Na2CaHfO4 in C2/m
functional: a calculation of Ce³⁺'s light (PBEsol ΔSCF and a learned potential's force constants)
bandwidth of each component of the Ce³⁺ emission doublet at 300 K: 224 meV